PBEsol run on S4 Se3 Sn2 Te1 Zr2, 2D sheet finished: ΔH_f = -0.81 eV atom⁻¹
PBEsol+U run on Cs2AuCuO2 (C2/m), (010) surface, 8.7 Å film finished: ionization potential (IP) = 2.50 eV
PBE run on NbW2Si6 (C2/m), (001) surface, 9.0 Å film finished: mean nearest-neighbour (NN) spacing = 2.537 angstrom, z_max − z_min of the slab's atomic positions = 8.141 angstrom, smallest interatomic separation = 2.451 angstrom
PBE+D3(BJ) run on Nb1 Pt1 S6 Sn1 (Cm, #8) finished: unit cell dimension a = 12.61 angstrom, b = 3.516 angstrom, lattice parameter c = 8.386 angstrom, density = 5.566 g/cm3, mean nearest-neighbour (NN) spacing = 2.430 angstrom, angle β between the conventional lattice vectors a and c = 105.9 degrees
r2SCAN run on C1 Hf2 O1 (R-3m, #166), Ta(Hf) defect, 1 in 14 finished: energy of substitution = 1.43 eV
PBEsol run on Pt1 Zr1 (Cmcm, #63), (001) facet, 10.7 Å film finished: mean nearest-neighbour (NN) spacing = 2.700 angstrom, z_max − z_min of the slab's atomic positions = 8.382 angstrom, smallest interatomic separation = 2.677 angstrom
LDA run on In3Al2GaN6 (Cm) finished: computed E_gap = 0.89 eV
r2SCAN run on BST50 (BaSrTi2O6) (R3m, #160), vanadium-on-Ti substitution (site 1 of 2), 1 in 8 (remark: doubtful) finished: M_tot per cell = 1 μ_B, largest on-site spin moment = 0.690 μ_B
PBE run on I6 Na2 Re1, 2D sheet finished: EA = 5.08 eV
r²SCAN+rVV10 run on wurtzite AlN (P63mc), Ge substituting for Al, under -0.5% of biaxial strain in the (0001) plane, 1 in 18 finished: computed largest E_g near the Fermi energy = 3.829 eV, computed energy separation between the highest filled and lowest empty states = 0.000 eV [observed: undoped AlN (2H, P63mc): band gap 6.2 eV (300 K)]
MACE-MPA-0 (machine-learned potential) run on NaCl-type barium sulfide finished: mean atomic volume = 33.8 Å3/atom [observed: volume 32.58 Å³/atom (diffraction)]
r2SCAN run on FeB-type titanium monosilicide (Pnma, #62), (001) facet, 9.9 Å film (remark: doubtful: it includes the strain energy of another functional's geometry) finished: surface formation energy = 2.58 J/m²
PBE run on SnGe4Si (P3m1), (11-20) surface, 8.2 Å film, hydrogen-capped finished: surface energy referenced to the bulk and molecular H2 = 0.276 J/m²
PBEsol run on hafnium silicon selenide (HfSiSe) (P4/nmm, #129), V(Se)⁰ defect, 24-atom cell finished: computed energy separation between the highest filled and lowest empty states = 0.000 eV
PBE run on hcp Fe (P63/mmc), (10-11) surface, 9.3 Å film (remark: doubtful) finished: vacuum work function = 5.05 eV [observed: Fe (α, Im-3m): work function 4.5 eV (polycrystal, Richardson value with fitted prefactor, thermionic emission)]
MACE-MPA-0 (machine-learned potential) run on Cd1 Pb1 (R-3m, #166), (11-20) facet, 10.1 Å film finished: surface formation energy = 0.30 J/m²
HSEsol run on zincblende Si0.5Ge0.5 (F-43m, #216), (110) facet, 3.9 Å film, hydrogen-capped finished: computed min. direct gap = 2.851 eV
revTPSS run on Cs1 I6 Rb1 Sn1 (F-43m, #216) finished: computed E_gap = 0.37 eV
PBE0 run on ordered Na0.5Li0.5C (C2, #5), Ba(Na) defect (14-fold site), 1 in 6 finished: computed largest E_g near the Fermi energy = 3.807 eV, computed energy separation between the highest filled and lowest empty states = 0.633 eV, M_tot per cell = 0.999 μ_B, largest on-site spin moment = 0.145 μ_B
PBE run on Co2 Sc1 Ta1 (P4/mmm, #123), H(i)⁰ defect, 32-atom cell finished: maximum atomic displacement in the host lattice = 0.077 angstrom
revPBE+D3(BJ) run on Ba1 N4 Si2 Sr1 (Cmc21, #36) finished: direction-averaged hole mass m_h (harmonic mean) = 0.831 m0
PBE run on GeSi5N8 (R-3m), neutral Si vacancy (4-fold site), 28-atom cell (remark: doubtful) finished: largest on-site spin moment = 0.206 μ_B
rVV10 run on O5 Pd1 Se2 (C2/c, #15) finished: G_VRH = 18.73 GPa, E_VRH = 46.07 GPa, Poisson's ratio (Hill) = 0.230
MACE-MPA-0 (machine-learned potential) run on Li8Cd4Sn3Pd (Pm-3m) finished: mean atomic volume = 18.0 Å3/atom